{"formula": "ordered Mg0.5Zn0.5Te", "sg": "P3m1, no. 156", "xc": "DFT-PBEsol", "volume [Å³ per atom]": 30.5}
{"formula": "K2O6TaV", "sg": "Amm2, no. 38", "xc": "DFT-PBEsol", "volume [Å³ per atom]": 12.3}
{"formula": "AlAu2Mg", "sg": "P63/mmc, no. 194", "xc": "MACE-MPA-0 (machine-learned potential)", "volume [Å³ per atom]": 18.2}
{"formula": "BaS3Zr", "sg": "P63/mmc, no. 194", "xc": "DFT-PBE", "volume [Å³ per atom]": 25.9}
{"formula": "HfN2W", "sg": "P-6m2, no. 187", "xc": "DFT-PBE", "volume [Å³ per atom]": 11.0}
{"formula": "Ge2Ni5PdSi", "sg": "Amm2, no. 38", "case": "at 3 GPa", "xc": "DFT-PBEsol", "volume [Å³ per atom]": 11.8}
{"formula": "N2SZr2", "sg": "Immm, no. 71", "xc": "DFT-PBEsol", "volume [Å³ per atom]": 16.7, "experimental value": "N2SZr2 (P-3m1): volume = 14.43 Å³/atom (diffraction)"}
{"formula": "Li2PbSnS5", "sg": "P3m1", "xc": "rev-vdW-DF2", "volume [Å³ per atom]": 20.6}